DFT results

formula & space group & system & theory & remark & result & measured \\
\hline
ordered Rb$_{0.75}$K$_{0.25}$H & Pm$\bar{3}$m & - & DFT (r2SCAN) & - & a 5.929 Å; density 2.386 g/cm3; mean nearest-neighbour distance 2.965 Å; mean Rb–neighbor distance (6 nearest neighbors) 2.965 Å & - \\
Ti$_2$Se & P6$_3$/mmc & - & DFT (r2SCAN) & - & a 3.284 Å; lattice parameter c 11.27 Å; density 5.513 g/cm3; mean nearest-neighbour distance 2.592 Å & - \\
CsAgTe & P6$_3$/mmc & - & hybrid DFT (HSE06) & - & a 4.854 Å; lattice parameter c 11.26 Å; density 5.324 g/cm3; mean nearest-neighbour distance 3.192 Å & - \\
MgLi$_2$SnTe$_4$ & I$\bar{4}$ & at 1 GPa & hybrid DFT (HSE06) & - & a 6.392 Å; lattice parameter c 12.41 Å; density 4.369 g/cm3; mean nearest-neighbour distance 2.719 Å; shortest bond length from Li to its first coordination sphere 2.696 Å; distance from Li to its farthest first-shell neighbor 2.756 Å & - \\
ZnAl2Se4 & I-42m & - & DFT (PBEsol) & - & a 5.410 Å; lattice parameter c 11.17 Å; density 4.421 g/cm3; mean nearest-neighbour distance 2.417 Å & ZnAl2Se4 (chalcopyrite type, I-4): density = 4.37 g/cm³ \\
Bi$_2$VSbO$_8$ & I$\bar{4}$ & at 10 GPa & DFT (r2SCAN) & - & a 5.154 Å; lattice parameter c 11.19 Å; density 8.031 g/cm3; mean nearest-neighbour distance 1.888 Å; shortest bond length from Bi to its first coordination sphere 2.325 Å; distance from Bi to its farthest first-shell neighbor 2.477 Å & - \\
KVOBr$_3$Cl & P1 & -0.75% biaxial strain in the (001) plane & DFT (r2SCAN) & doubtful: two programs disagree under PBEsol & a 4.233 Å & - \\
HfSnPt$_2$Se$_8$ & P2/m & - & r²SCAN+rVV10 & - & a 6.388 Å; unit cell dimension b 3.759 Å; lattice parameter c 11.87 Å; density 7.686 g/cm3; mean nearest-neighbour distance 2.557 Å; angle between the a and c axes of the conventional cell 90.00 ° & - \\
PtPdNi2Si2 & P3m1 & - & DFT (r2SCAN) & - & a 3.842 Å; lattice parameter c 6.281 Å; density 9.823 g/cm3; mean nearest-neighbour distance 2.310 Å & - \\
Pd2InF8 & C2/m & - & r²SCAN+rVV10 & - & a 8.913 Å; unit cell dimension b 6.846 Å; lattice parameter c 4.870 Å; density 5.470 g/cm3; mean nearest-neighbour distance 1.970 Å; angle between the a and c axes of the conventional cell 101.5 ° & - \\
CuGaSn & Fmmm & - & DFT (r2SCAN) & - & a 5.262 Å; unit cell dimension b 8.997 Å; lattice parameter c 9.085 Å; density 7.782 g/cm3; mean nearest-neighbour distance 2.703 Å & - \\
YRu$_2$GeAs & I4mm & - & DFT (r2SCAN) & - & a 4.205 Å; lattice parameter c 9.907 Å; density 8.316 g/cm3; mean nearest-neighbour distance 2.579 Å; mean As–neighbor distance (5 nearest neighbors) 2.442 Å & - \\
N & C2/c & at 2 GPa & rVV10 & - & a 5.736 Å; lattice parameter c 6.523 Å; density 1.473 g/cm3; mean nearest-neighbour distance 1.103 Å; shortest bond length from N to its first coordination sphere 1.103 Å; distance from N to its farthest first-shell neighbor 1.103 Å & N2 (cubic, Pa-3) at ambient pressure: density = 1.03 g/cm³ \\
VCu2 & P6/mmm & - & DFT (r2SCAN) & - & a 4.149 Å; lattice parameter c 2.400 Å; density 8.262 g/cm3; mean nearest-neighbour distance 2.397 Å & - \\
orthorhombic PtSi & Pnma & +1% uniaxial strain along [001] & DFT (r2SCAN) & - & a 5.603 Å; unit cell dimension b 3.597 Å; lattice parameter c 6.003 Å; density 12.25 g/cm3; mean nearest-neighbour distance 2.417 Å; shortest bond length from Si to its first coordination sphere 2.417 Å & PtSi (oP8, Pnma): a = 5.93 Å (on the paper's own axes); unstrained PtSi (MnP type, Pnma): density = 12.394 g/cm³ (X-ray density) \\
Ag2O3 & Fdd2 & - & hybrid DFT (HSE06) & - & a 10.43 Å; unit cell dimension b 12.74 Å; lattice parameter c 3.818 Å; density 6.901 g/cm3; mean nearest-neighbour distance 1.958 Å; shortest bond length from Ag to its first coordination sphere 1.935 Å & a = 10.49, b = 12.869, c = 3.664 Å (diffraction, on the paper's own axes), density = 7.084 g/cm³ \\